Simulation summary

Hf2Pd intermetallic [I4/mmm] was studied in r2SCAN, where its volume equals 19.2 Å³/atom. In experiments on it, the volume is 19.48 Å³/atom (diffraction).
Within r2SCAN, InGeSe3 [R-3] is found to have a volume of 26.8 Å³/atom.